Computed values

[PBEsol] InAl2As3 (P3m1): V/N = 24.6 A^3/atom
[PET-OMAD-S (machine-learned potential)] Hg2SSe (R-3m): c44 = 28.01 GPa, ν_VRH = 0.363, polycrystalline longitudinal sound velocity = 3.319 km s⁻¹, aggregate shear-wave velocity VS = 1.538 km s⁻¹, elastic Debye temperature θD = 185.6 K
[r2SCAN+rVV10] Sr2ZnWO6 (Fm-3m), at 4 GPa: V/N = 12.2 A^3/atom [measured: Sr2ZnWO6 (Fm-3m) at ambient pressure: volume 12.59 Å³/atom (diffraction)]
[PBEsol] RuCo2NiSi8 (P2/m), -0.5% biaxial strain in the (001) plane: d_max from Co to its first coordination shell = 2.325 Å, ε⊥ (normal to the (001) plane) = 0.542 %
[LDA] CoNi3Si8 (P4/mmm), +2.25% shear deformation between [110] and [001]: calculated band-gap energy = 0.00 eV
[PBEsol] xenotime YPO4 (I41/amd), +6.75% shear strain between [100] and [001] (remark: without LO-TO splitting): maximum zone-center phonon frequency (no LO-TO splitting) = 1045 1/cm [measured: unstrained YPO4 (I41/amd): highest zone-centre phonon 1058 cm⁻¹ (Raman)]
[PET-MAD-S 1.6+D3(BJ) (machine-learned potential)] Na4SrTe2F2 (P4/mmm): c11 = 55.98 GPa, c12 = 20.49 GPa, c13 = 0.88 GPa, c33 = 9.27 GPa, c44 = -6.50 GPa
[PET-OMat-S (machine-learned potential)] Pt2PdSi (P2_1/m): V/N = 16.5 A^3/atom
[LDA] Mg3GeO4 (Cm): effective mass of electrons = 0.42 m_0
[RPBE] TaCo2Ag (Fm-3m): V/N = 14.0 A^3/atom
[LDA] epsilon-TiH2, +1.6% biaxial (001) strain at constant perpendicular cell length: average DOS within approximately ±0.2 eV of the Fermi level = 0.377 states/eV per atom, mean carrier speed at the Fermi energy = 2.543 10⁵ m/s
[PBE+D4] rock-salt BiSe: average DOS within approximately ±0.2 eV of the Fermi level = 0.706 states/eV per atom, mean carrier speed at the Fermi energy = 10.13 10⁵ m/s